Ga3Bi intermetallic (P6_3/mmc, hexagonal), (10-10)-oriented surface, t_film = 5.7 Å by PBEsol+D3(BJ) → E_vac − EF 4.29 eV
molybdenum telluride MoTe2 (P2_1/m, monoclinic), free-standing 2D crystal, 2-layer by r²SCAN+D3(BJ) → E_vac − EF 4.67 eV [experiment: MoTe2 (1T' (monoclinic), P21/m): work function 4.5 eV (film, UPS)]
Ta2W5 intermetallic (R-3m, rhombohedral), (0001)-oriented surface, t_film = 19.3 Å by r²SCAN+SOC → E_vac − EF 4.24 eV
ZrPdAg intermetallic (I4mm, tetragonal), (110)-oriented surface, t_film = 7.4 Å by HSE06 (remark: doubtful) → E_vac − EF 4.21 eV
PtAuGa2 intermetallic, (110)-oriented slab, roughly 9 angstroms thick, using the ordered phase's crystallographic axes, outermost gallium atoms replaced by indium by HSEsol → E_vac − EF 4.02 eV
Hf3Ti2In intermetallic, (010)-oriented slab, ~13 Å thick ({110} of the parent tetragonal lattice), outermost Ti replaced by Mn by r²SCAN → E_vac − EF 3.68 eV
scandium platinum germanide ScPtGe (Pnma, orthorhombic), (001)-oriented surface, t_film = 3.7 Å by WC → E_vac − EF 2.97 eV
PtPdCu2, (110) film, about 8 Å thick by HSEsol → E_vac − EF 5.37 eV